{"formula": "hexagonal Ca2Pd6P3", "sg": "P-62m", "xc": "r2SCAN, harmonic", "lowest zone-center optical phonon frequency from r2SCAN (imaginary modes shown as negative) [cm^-1]": 87, "r2SCAN frequency of the highest-lying Γ phonon before the LO-TO correction [cm^-1]": 335, "softest cell-doubling zone-boundary phonon in r2SCAN (imaginary frequencies given as negative) [cm^-1]": 56, "max. imag. phonon freq. (r2SCAN, listed as negative, 0 if none) [cm^-1]": 0, "r²SCAN maximum phonon frequency ω_max [cm^-1]": 350, "average phonon frequency ⟨ω⟩ calculated with r2SCAN [cm^-1]": 179}
{"formula": "orthorhombic Ra2Si", "sg": "Pnma", "xc": "r2SCAN, harmonic", "lowest zone-center optical phonon frequency from r2SCAN (imaginary modes shown as negative) [cm^-1]": 30, "r2SCAN frequency of the highest-lying Γ phonon before the LO-TO correction [cm^-1]": 201, "softest cell-doubling zone-boundary phonon in r2SCAN (imaginary frequencies given as negative) [cm^-1]": 19, "max. imag. phonon freq. (r2SCAN, listed as negative, 0 if none) [cm^-1]": 0, "r²SCAN maximum phonon frequency ω_max [cm^-1]": 209, "average phonon frequency ⟨ω⟩ calculated with r2SCAN [cm^-1]": 89}
{"formula": "LaCuOSe", "sg": "P4/nmm", "case": "element: Cu", "xc": "r2SCAN, harmonic", "lowest zone-center optical phonon frequency from r2SCAN (imaginary modes shown as negative) [cm^-1]": 42, "r2SCAN frequency of the highest-lying Γ phonon before the LO-TO correction [cm^-1]": 442, "softest cell-doubling zone-boundary phonon in r2SCAN (imaginary frequencies given as negative) [cm^-1]": 20, "max. imag. phonon freq. (r2SCAN, listed as negative, 0 if none) [cm^-1]": 0, "r²SCAN maximum phonon frequency ω_max [cm^-1]": 541, "average phonon frequency ⟨ω⟩ calculated with r2SCAN [cm^-1]": 183}
{"formula": "hexagonal K6PbSe4", "sg": "P6_3mc", "xc": "r2SCAN+rVV10, harmonic", "lowest zone-center optical phonon frequency from r2SCAN (imaginary modes shown as negative) [cm^-1]": 35, "r2SCAN frequency of the highest-lying Γ phonon before the LO-TO correction [cm^-1]": 165, "softest cell-doubling zone-boundary phonon in r2SCAN (imaginary frequencies given as negative) [cm^-1]": 17, "max. imag. phonon freq. (r2SCAN, listed as negative, 0 if none) [cm^-1]": 0, "r²SCAN maximum phonon frequency ω_max [cm^-1]": 188, "average phonon frequency ⟨ω⟩ calculated with r2SCAN [cm^-1]": 96}
{"formula": "pyrochlore La2Hf2O7", "sg": "Fd-3m", "case": "element: La", "xc": "r2SCAN, harmonic", "lowest zone-center optical phonon frequency from r2SCAN (imaginary modes shown as negative) [cm^-1]": 52, "r2SCAN frequency of the highest-lying Γ phonon before the LO-TO correction [cm^-1]": 756, "softest cell-doubling zone-boundary phonon in r2SCAN (imaginary frequencies given as negative) [cm^-1]": 53, "max. imag. phonon freq. (r2SCAN, listed as negative, 0 if none) [cm^-1]": 0, "r²SCAN maximum phonon frequency ω_max [cm^-1]": 760, "average phonon frequency ⟨ω⟩ calculated with r2SCAN [cm^-1]": 308, "experiment": "highest zone-centre phonon = 755 cm⁻¹ (pyrochlore, powder, highest Raman-active mode, F2g, Raman spectroscopy)"}
{"formula": "monoclinic Sb4O5I2", "sg": "P2_1/c", "xc": "r2SCAN+D4, harmonic", "lowest zone-center optical phonon frequency from r2SCAN (imaginary modes shown as negative) [cm^-1]": -7, "r2SCAN frequency of the highest-lying Γ phonon before the LO-TO correction [cm^-1]": 818, "softest cell-doubling zone-boundary phonon in r2SCAN (imaginary frequencies given as negative) [cm^-1]": -22, "max. imag. phonon freq. (r2SCAN, listed as negative, 0 if none) [cm^-1]": -22, "r²SCAN maximum phonon frequency ω_max [cm^-1]": 842}
{"formula": "triclinic Cu4W5O17", "sg": "P-1", "xc": "r2SCAN, harmonic", "lowest zone-center optical phonon frequency from r2SCAN (imaginary modes shown as negative) [cm^-1]": 49, "r2SCAN frequency of the highest-lying Γ phonon before the LO-TO correction [cm^-1]": 930, "softest cell-doubling zone-boundary phonon in r2SCAN (imaginary frequencies given as negative) [cm^-1]": 24, "max. imag. phonon freq. (r2SCAN, listed as negative, 0 if none) [cm^-1]": 0, "r²SCAN maximum phonon frequency ω_max [cm^-1]": 936, "average phonon frequency ⟨ω⟩ calculated with r2SCAN [cm^-1]": 359}
{"formula": "MgBe2Se3", "sg": "Cmc21", "xc": "r2SCAN, harmonic", "lowest zone-center optical phonon frequency from r2SCAN (imaginary modes shown as negative) [cm^-1]": 81, "r2SCAN frequency of the highest-lying Γ phonon before the LO-TO correction [cm^-1]": 516, "softest cell-doubling zone-boundary phonon in r2SCAN (imaginary frequencies given as negative) [cm^-1]": 62, "max. imag. phonon freq. (r2SCAN, listed as negative, 0 if none) [cm^-1]": 0, "r²SCAN maximum phonon frequency ω_max [cm^-1]": 545, "average phonon frequency ⟨ω⟩ calculated with r2SCAN [cm^-1]": 271}
{"formula": "Ba3ZnAl4", "sg": "P63mc", "xc": "r2SCAN, harmonic", "lowest zone-center optical phonon frequency from r2SCAN (imaginary modes shown as negative) [cm^-1]": 41, "r2SCAN frequency of the highest-lying Γ phonon before the LO-TO correction [cm^-1]": 353, "softest cell-doubling zone-boundary phonon in r2SCAN (imaginary frequencies given as negative) [cm^-1]": 25, "max. imag. phonon freq. (r2SCAN, listed as negative, 0 if none) [cm^-1]": 0, "r²SCAN maximum phonon frequency ω_max [cm^-1]": 353, "average phonon frequency ⟨ω⟩ calculated with r2SCAN [cm^-1]": 144}
{"formula": "rhombohedral Tl6WO12", "sg": "R-3", "xc": "r2SCAN, harmonic", "lowest zone-center optical phonon frequency from r2SCAN (imaginary modes shown as negative) [cm^-1]": -22, "r2SCAN frequency of the highest-lying Γ phonon before the LO-TO correction [cm^-1]": 797, "softest cell-doubling zone-boundary phonon in r2SCAN (imaginary frequencies given as negative) [cm^-1]": -47, "max. imag. phonon freq. (r2SCAN, listed as negative, 0 if none) [cm^-1]": -47, "r²SCAN maximum phonon frequency ω_max [cm^-1]": 798}
{"formula": "monoclinic CuCd2AlS4", "sg": "Cm", "xc": "r2SCAN, harmonic", "lowest zone-center optical phonon frequency from r2SCAN (imaginary modes shown as negative) [cm^-1]": 44, "r2SCAN frequency of the highest-lying Γ phonon before the LO-TO correction [cm^-1]": 446, "softest cell-doubling zone-boundary phonon in r2SCAN (imaginary frequencies given as negative) [cm^-1]": 9, "max. imag. phonon freq. (r2SCAN, listed as negative, 0 if none) [cm^-1]": 0, "r²SCAN maximum phonon frequency ω_max [cm^-1]": 467, "average phonon frequency ⟨ω⟩ calculated with r2SCAN [cm^-1]": 207}
{"formula": "V3Ni7", "sg": "C2/m", "xc": "r2SCAN, harmonic", "lowest zone-center optical phonon frequency from r2SCAN (imaginary modes shown as negative) [cm^-1]": 127, "r2SCAN frequency of the highest-lying Γ phonon before the LO-TO correction [cm^-1]": 292, "softest cell-doubling zone-boundary phonon in r2SCAN (imaginary frequencies given as negative) [cm^-1]": 65, "max. imag. phonon freq. (r2SCAN, listed as negative, 0 if none) [cm^-1]": 0, "r²SCAN maximum phonon frequency ω_max [cm^-1]": 306, "average phonon frequency ⟨ω⟩ calculated with r2SCAN [cm^-1]": 213}
{"formula": "Ba5Al6O14", "sg": "Cmc21", "xc": "r2SCAN, harmonic", "lowest zone-center optical phonon frequency from r2SCAN (imaginary modes shown as negative) [cm^-1]": 12, "r2SCAN frequency of the highest-lying Γ phonon before the LO-TO correction [cm^-1]": 868, "softest cell-doubling zone-boundary phonon in r2SCAN (imaginary frequencies given as negative) [cm^-1]": 12, "max. imag. phonon freq. (r2SCAN, listed as negative, 0 if none) [cm^-1]": 0, "r²SCAN maximum phonon frequency ω_max [cm^-1]": 883, "average phonon frequency ⟨ω⟩ calculated with r2SCAN [cm^-1]": 376}
{"formula": "orthorhombic Ca2BiVO6", "sg": "Cmc2_1", "xc": "r2SCAN, harmonic", "lowest zone-center optical phonon frequency from r2SCAN (imaginary modes shown as negative) [cm^-1]": 71, "r2SCAN frequency of the highest-lying Γ phonon before the LO-TO correction [cm^-1]": 859, "softest cell-doubling zone-boundary phonon in r2SCAN (imaginary frequencies given as negative) [cm^-1]": 30, "max. imag. phonon freq. (r2SCAN, listed as negative, 0 if none) [cm^-1]": 0, "r²SCAN maximum phonon frequency ω_max [cm^-1]": 876, "average phonon frequency ⟨ω⟩ calculated with r2SCAN [cm^-1]": 339}
{"formula": "cubic ThB12", "sg": "Fm-3m", "case": "element: Th", "xc": "r2SCAN, harmonic", "lowest zone-center optical phonon frequency from r2SCAN (imaginary modes shown as negative) [cm^-1]": 250, "r2SCAN frequency of the highest-lying Γ phonon before the LO-TO correction [cm^-1]": 963, "softest cell-doubling zone-boundary phonon in r2SCAN (imaginary frequencies given as negative) [cm^-1]": 138, "max. imag. phonon freq. (r2SCAN, listed as negative, 0 if none) [cm^-1]": 0, "r²SCAN maximum phonon frequency ω_max [cm^-1]": 963, "average phonon frequency ⟨ω⟩ calculated with r2SCAN [cm^-1]": 603}
{"formula": "Ag2CdSnSe3S", "sg": "Cm", "xc": "r2SCAN+rVV10, harmonic", "lowest zone-center optical phonon frequency from r2SCAN (imaginary modes shown as negative) [cm^-1]": 23, "r2SCAN frequency of the highest-lying Γ phonon before the LO-TO correction [cm^-1]": 321, "softest cell-doubling zone-boundary phonon in r2SCAN (imaginary frequencies given as negative) [cm^-1]": -6, "r²SCAN maximum phonon frequency ω_max [cm^-1]": 329}
{"formula": "tetragonal ordered Hg0.5Zn0.5SnSb2", "sg": "I-4", "xc": "r2SCAN+rVV10, harmonic", "lowest zone-center optical phonon frequency from r2SCAN (imaginary modes shown as negative) [cm^-1]": 31, "r2SCAN frequency of the highest-lying Γ phonon before the LO-TO correction [cm^-1]": 193, "softest cell-doubling zone-boundary phonon in r2SCAN (imaginary frequencies given as negative) [cm^-1]": 26, "max. imag. phonon freq. (r2SCAN, listed as negative, 0 if none) [cm^-1]": 0, "r²SCAN maximum phonon frequency ω_max [cm^-1]": 193, "average phonon frequency ⟨ω⟩ calculated with r2SCAN [cm^-1]": 117}
{"formula": "hexagonal Li3As", "sg": "P6_3/mmc", "case": "element: Li", "xc": "r2SCAN, harmonic", "lowest zone-center optical phonon frequency from r2SCAN (imaginary modes shown as negative) [cm^-1]": 84, "r2SCAN frequency of the highest-lying Γ phonon before the LO-TO correction [cm^-1]": 471, "softest cell-doubling zone-boundary phonon in r2SCAN (imaginary frequencies given as negative) [cm^-1]": 59, "max. imag. phonon freq. (r2SCAN, listed as negative, 0 if none) [cm^-1]": 0, "r²SCAN maximum phonon frequency ω_max [cm^-1]": 498, "average phonon frequency ⟨ω⟩ calculated with r2SCAN [cm^-1]": 270}
{"formula": "cubic Ca3CdTe4", "sg": "P-43m", "xc": "r2SCAN+rVV10, harmonic", "lowest zone-center optical phonon frequency from r2SCAN (imaginary modes shown as negative) [cm^-1]": 35, "r2SCAN frequency of the highest-lying Γ phonon before the LO-TO correction [cm^-1]": 201, "softest cell-doubling zone-boundary phonon in r2SCAN (imaginary frequencies given as negative) [cm^-1]": 20, "max. imag. phonon freq. (r2SCAN, listed as negative, 0 if none) [cm^-1]": 0, "r²SCAN maximum phonon frequency ω_max [cm^-1]": 224, "average phonon frequency ⟨ω⟩ calculated with r2SCAN [cm^-1]": 116}
{"formula": "orthorhombic Y2TiO5", "sg": "Pnma", "xc": "r2SCAN, harmonic", "lowest zone-center optical phonon frequency from r2SCAN (imaginary modes shown as negative) [cm^-1]": 88, "r2SCAN frequency of the highest-lying Γ phonon before the LO-TO correction [cm^-1]": 681, "softest cell-doubling zone-boundary phonon in r2SCAN (imaginary frequencies given as negative) [cm^-1]": 63, "max. imag. phonon freq. (r2SCAN, listed as negative, 0 if none) [cm^-1]": 0, "r²SCAN maximum phonon frequency ω_max [cm^-1]": 699, "average phonon frequency ⟨ω⟩ calculated with r2SCAN [cm^-1]": 353}
{"formula": "CaSc2Au3", "sg": "P4/mmm", "xc": "r2SCAN, harmonic", "lowest zone-center optical phonon frequency from r2SCAN (imaginary modes shown as negative) [cm^-1]": 48, "r2SCAN frequency of the highest-lying Γ phonon before the LO-TO correction [cm^-1]": 225, "softest cell-doubling zone-boundary phonon in r2SCAN (imaginary frequencies given as negative) [cm^-1]": 14, "max. imag. phonon freq. (r2SCAN, listed as negative, 0 if none) [cm^-1]": 0, "r²SCAN maximum phonon frequency ω_max [cm^-1]": 250, "average phonon frequency ⟨ω⟩ calculated with r2SCAN [cm^-1]": 120}
{"formula": "monoclinic SrNb2O6", "sg": "P2_1/c", "xc": "r2SCAN, harmonic", "lowest zone-center optical phonon frequency from r2SCAN (imaginary modes shown as negative) [cm^-1]": 81, "r2SCAN frequency of the highest-lying Γ phonon before the LO-TO correction [cm^-1]": 889, "softest cell-doubling zone-boundary phonon in r2SCAN (imaginary frequencies given as negative) [cm^-1]": 50, "max. imag. phonon freq. (r2SCAN, listed as negative, 0 if none) [cm^-1]": 0, "r²SCAN maximum phonon frequency ω_max [cm^-1]": 889, "average phonon frequency ⟨ω⟩ calculated with r2SCAN [cm^-1]": 358}
{"formula": "tetragonal Ba3Lu2O5Te", "sg": "P4/mmm", "xc": "r2SCAN, harmonic", "lowest zone-center optical phonon frequency from r2SCAN (imaginary modes shown as negative) [cm^-1]": 31, "r2SCAN frequency of the highest-lying Γ phonon before the LO-TO correction [cm^-1]": 702, "softest cell-doubling zone-boundary phonon in r2SCAN (imaginary frequencies given as negative) [cm^-1]": -41, "max. imag. phonon freq. (r2SCAN, listed as negative, 0 if none) [cm^-1]": -41, "r²SCAN maximum phonon frequency ω_max [cm^-1]": 746}
{"formula": "orthorhombic Na5VO5", "sg": "Pbcm", "xc": "r2SCAN, harmonic", "lowest zone-center optical phonon frequency from r2SCAN (imaginary modes shown as negative) [cm^-1]": 47, "r2SCAN frequency of the highest-lying Γ phonon before the LO-TO correction [cm^-1]": 897, "softest cell-doubling zone-boundary phonon in r2SCAN (imaginary frequencies given as negative) [cm^-1]": 28, "max. imag. phonon freq. (r2SCAN, listed as negative, 0 if none) [cm^-1]": 0, "r²SCAN maximum phonon frequency ω_max [cm^-1]": 898, "average phonon frequency ⟨ω⟩ calculated with r2SCAN [cm^-1]": 306}
{"formula": "tetragonal PtSnO4", "sg": "I4_1md", "xc": "r2SCAN, harmonic", "lowest zone-center optical phonon frequency from r2SCAN (imaginary modes shown as negative) [cm^-1]": 48, "r2SCAN frequency of the highest-lying Γ phonon before the LO-TO correction [cm^-1]": 787, "softest cell-doubling zone-boundary phonon in r2SCAN (imaginary frequencies given as negative) [cm^-1]": 79, "max. imag. phonon freq. (r2SCAN, listed as negative, 0 if none) [cm^-1]": 0, "r²SCAN maximum phonon frequency ω_max [cm^-1]": 788, "average phonon frequency ⟨ω⟩ calculated with r2SCAN [cm^-1]": 399}
{"formula": "cubic Y3InN", "sg": "Pm-3m", "xc": "r2SCAN, harmonic", "lowest zone-center optical phonon frequency from r2SCAN (imaginary modes shown as negative) [cm^-1]": 114, "r2SCAN frequency of the highest-lying Γ phonon before the LO-TO correction [cm^-1]": 404, "softest cell-doubling zone-boundary phonon in r2SCAN (imaginary frequencies given as negative) [cm^-1]": 64, "max. imag. phonon freq. (r2SCAN, listed as negative, 0 if none) [cm^-1]": 0, "r²SCAN maximum phonon frequency ω_max [cm^-1]": 445, "average phonon frequency ⟨ω⟩ calculated with r2SCAN [cm^-1]": 188}
{"formula": "hexagonal SmNbB4", "sg": "P6/mmm", "xc": "r2SCAN, harmonic", "lowest zone-center optical phonon frequency from r2SCAN (imaginary modes shown as negative) [cm^-1]": 161, "r2SCAN frequency of the highest-lying Γ phonon before the LO-TO correction [cm^-1]": 749, "softest cell-doubling zone-boundary phonon in r2SCAN (imaginary frequencies given as negative) [cm^-1]": 106, "max. imag. phonon freq. (r2SCAN, listed as negative, 0 if none) [cm^-1]": 0, "r²SCAN maximum phonon frequency ω_max [cm^-1]": 767, "average phonon frequency ⟨ω⟩ calculated with r2SCAN [cm^-1]": 458}
{"formula": "rhombohedral In3Se2", "sg": "R-3m", "xc": "r2SCAN+rVV10, harmonic", "lowest zone-center optical phonon frequency from r2SCAN (imaginary modes shown as negative) [cm^-1]": 57, "r2SCAN frequency of the highest-lying Γ phonon before the LO-TO correction [cm^-1]": 148, "softest cell-doubling zone-boundary phonon in r2SCAN (imaginary frequencies given as negative) [cm^-1]": 31, "max. imag. phonon freq. (r2SCAN, listed as negative, 0 if none) [cm^-1]": 0, "r²SCAN maximum phonon frequency ω_max [cm^-1]": 150, "average phonon frequency ⟨ω⟩ calculated with r2SCAN [cm^-1]": 92}
{"formula": "tetragonal In4SbTe3", "sg": "I4/mmm", "xc": "r2SCAN+rVV10, harmonic", "lowest zone-center optical phonon frequency from r2SCAN (imaginary modes shown as negative) [cm^-1]": 37, "r2SCAN frequency of the highest-lying Γ phonon before the LO-TO correction [cm^-1]": 134, "softest cell-doubling zone-boundary phonon in r2SCAN (imaginary frequencies given as negative) [cm^-1]": 32, "max. imag. phonon freq. (r2SCAN, listed as negative, 0 if none) [cm^-1]": 0, "r²SCAN maximum phonon frequency ω_max [cm^-1]": 134, "average phonon frequency ⟨ω⟩ calculated with r2SCAN [cm^-1]": 87}
{"formula": "orthorhombic Y2Sn3Sb", "sg": "Amm2", "case": "element: Sn", "xc": "r2SCAN+rVV10, harmonic", "lowest zone-center optical phonon frequency from r2SCAN (imaginary modes shown as negative) [cm^-1]": 59, "r2SCAN frequency of the highest-lying Γ phonon before the LO-TO correction [cm^-1]": 192, "softest cell-doubling zone-boundary phonon in r2SCAN (imaginary frequencies given as negative) [cm^-1]": 41, "max. imag. phonon freq. (r2SCAN, listed as negative, 0 if none) [cm^-1]": 0, "r²SCAN maximum phonon frequency ω_max [cm^-1]": 198, "average phonon frequency ⟨ω⟩ calculated with r2SCAN [cm^-1]": 115}
{"formula": "Rb2PdCl3F", "sg": "Amm2", "xc": "r2SCAN, harmonic", "lowest zone-center optical phonon frequency from r2SCAN (imaginary modes shown as negative) [cm^-1]": 68, "r2SCAN frequency of the highest-lying Γ phonon before the LO-TO correction [cm^-1]": 432, "softest cell-doubling zone-boundary phonon in r2SCAN (imaginary frequencies given as negative) [cm^-1]": 18, "max. imag. phonon freq. (r2SCAN, listed as negative, 0 if none) [cm^-1]": 0, "r²SCAN maximum phonon frequency ω_max [cm^-1]": 452, "average phonon frequency ⟨ω⟩ calculated with r2SCAN [cm^-1]": 152}
{"formula": "cubic BaBiO3", "sg": "Pm-3m", "xc": "r2SCAN, harmonic", "lowest zone-center optical phonon frequency from r2SCAN (imaginary modes shown as negative) [cm^-1]": 59, "r2SCAN frequency of the highest-lying Γ phonon before the LO-TO correction [cm^-1]": 439, "softest cell-doubling zone-boundary phonon in r2SCAN (imaginary frequencies given as negative) [cm^-1]": -295, "max. imag. phonon freq. (r2SCAN, listed as negative, 0 if none) [cm^-1]": -295, "r²SCAN maximum phonon frequency ω_max [cm^-1]": 533, "wavenumber of the octahedral tilting mode at the r2SCAN level (negative when imaginary) [cm^-1]": -121, "experiment": "BaBiO3 (breathing-distorted perovskite, C2/m): highest zone-centre phonon = 565 cm⁻¹ (Raman scattering)"}